Computed values

## CoNi3GeSi3 in Pm, #6, -1.2% biaxial strain in the (001) plane
LDA results
density of states N(E) averaged over approximately EF ± 0.2 eV: 0.267 states/eV per atom
strain energy per atom: 3.477 meV/atom
average in-plane stress (tensile positive): -4.021 GPa

## Ge2O3 in Cmcm
rev-vdW-DF2 results
crystallographic density Dx: 5.470 g/cm3
mean nearest-neighbour distance: 1.962 Å
lattice parameter a: 2.883 Å
b lattice parameter: 10.71 Å
c lattice constant: 7.600 Å
d_avg (Ge site to first-shell neighbours): 2.292 Å

## Cd3SnS2Te2 in P4/mmm, at 0.5 GPa
r²SCAN results
lattice parameter a: 4.124 Å
c lattice constant: 11.88 Å
crystallographic density Dx: 6.372 g/cm3
mean nearest-neighbour distance: 2.849 Å
minimum first-shell coordination distance d_min of Cd: 2.775 Å
maximum first-shell Cd–neighbour separation r_max: 3.163 Å

## ZrSi5N8 in I-4, -1.5% biaxial strain in the (001) plane
GFN1-xTB (tight binding) results
strain energy per atom: 3.444 meV/atom
average in-plane stress (tensile positive): -3.354 GPa

## cubic PbZrO3
r²SCAN results
remark: doubtful: it includes the strain energy of another functional's geometry
energy relative to the Amm2 phase: 47.46 meV/atom

## anatase-type ZrO2 in I41/amd, #141
SCAN results
electron effective mass: 0.64 m0

## Nb4CN3 in Cm, #8
PBE+rVV10L results
remark: doubtful: it includes the strain energy of another functional's geometry
formation energy per atom: -1.03 eV/atom

## ZrS2, atomically thin sheet
HSE06@PBE results
ionisation energy: 7.02 eV

## Fe2S3 in R-3c, #167, +3% uniaxial strain along [0001], other dimensions held
PBE results
strain energy per atom: 7.994 meV/atom
applied uniaxial stress (σ > 0 for tension): 5.584 GPa

## BaMn2As2 in I4/mmm, #139, spins alternating (110) planes
PBE results
net spin moment: 0.00 μB/atom

## In3GaSe3S in P3m1, +4.5% shear strain between [1-100] and [0001]
PET-OMAD-S+D3(BJ) (machine-learned potential) results
strain energy per atom: 2.109 meV/atom
shear stress τ: 0.540 GPa

## K2NaGaAs2 in Ibam, #72, -1% biaxial strain in the (001) plane
PBEsol results
strain energy per atom: 0.963 meV/atom
average in-plane stress (tensile positive): -0.493 GPa

## MoWS4 in P-6m2
PET-MAD-S 1.6+D3(BJ) (machine-learned potential) results
frequency of the lowest Γ-point optical mode (negative values denote imaginary frequencies): 32.20 cm^-1

## ordered K0.5Li0.5TaO3 in R3, #146, +2% uniaxial strain along [0001]
PBEsol results
electron effective mass: 0.71 m0

## ThFe2 in Fd-3m, #227
PET-OMat-S (machine-learned potential) results
frequency of the lowest Γ-point optical mode (negative values denote imaginary frequencies): 106.2 cm^-1

## Ta3Mo5 in Pmmm, #47, -1.5% biaxial strain in the (010) plane
BLYP results
density of states N(E) averaged over approximately EF ± 0.2 eV: 0.528 states/eV per atom

## PtS2 in P-3m1, #164, +0.8% uniaxial strain along [1-100]
GFN1-xTB (tight binding) results
strain energy per atom: -190.0 meV/atom
applied uniaxial stress (σ > 0 for tension): -3.162 GPa

## AlOCl in Pmmn, #59, +2% uniaxial strain along [100]
PBE+D3(BJ) results
calculated bandgap: 5.61 eV

## ordered Hf0.5Zr0.25Ti0.25O2 in Pmm2, #25
PBE results
remark: doubtful: the differences between the cells may be largely numerical noise or rounding
electron effective mass: 1.30 m0

## ordered ZnS0.75Te0.25 in Cm, #8, -2% biaxial strain in the (001) plane
PBEsol results
average volume per atom: 20.8 Å³/atom

## Sn3Si in P-4m2, -4.5% biaxial strain in the (100) plane, other dimensions held
PBE0 results
calculated bandgap: 0.46 eV

## ordered Hf0.5Zr0.5S2 in P-3m1, #164, -1.6% biaxial strain in the (0001) plane
LDA results
calculated minimum direct band gap: 1.304 eV

## ordered Ga0.6Al0.4P0.2As0.8 in R3m, #160
TPSS results
direction-averaged hole mass mh (harmonic mean): 0.151 m0

## Ca7Ni4Ge13 in P4/m
PBE results
net spin moment: 0.00 μB/atom

## ordered Hf0.75Zr0.25O2 in P-4m2, #115, +1.6% biaxial strain in the (110) plane, other dimensions held
PBE results
remark: doubtful
direction-averaged hole mass mh (harmonic mean): 1.220 m0

## B1 AgCl
PBE0@PBE results
calculated bandgap: 3.12 eV
experiment: band gap = 3.25 eV (4.2 K, optical absorption)

## PtPb2 in P31m, #157
SevenNet-l3i5 (machine-learned potential) results
isotropic shear modulus μ (Hill approximation): 8.46 GPa
VRH-averaged elastic modulus E: 22.88 GPa
C11: 49.20 GPa
C12: 25.05 GPa
C13: 18.46 GPa
C33: 26.14 GPa

## ordered Cd0.5Zn0.5Se in P3m1, #156
Stillinger-Weber (force field) results
average volume per atom: 25.1 Å³/atom

## MnAuAl4 in I422, #97, -0.75% uniaxial strain along [001]
PBE results
net spin moment: 0.38 μB/atom

## Ba3Ni4Pb4 in I-43m
PBE results
net spin moment: 0.16 μB/atom

## B2 TiPt
TPSS results
average volume per atom: 15.8 Å³/atom
experiment: volume = 16.26 Å³/atom (diffraction)

## NbAs in I41md, on the lattice of NbP
PET-MAD-S 1.6 (machine-learned potential) results
C44: 112.6 GPa
Poisson's ratio (Hill): 0.290
aggregate compressional wave velocity VP: 6.599 km/s
transverse elastic wave velocity in the polycrystal: 3.591 km/s
elastic Debye temperature θD: 473.5 K
experiment: unstrained NbAs (Weyl semimetal phase, I41md): Debye temperature = 450 K (single crystal, calorimetric, thermal relaxation calorimetry)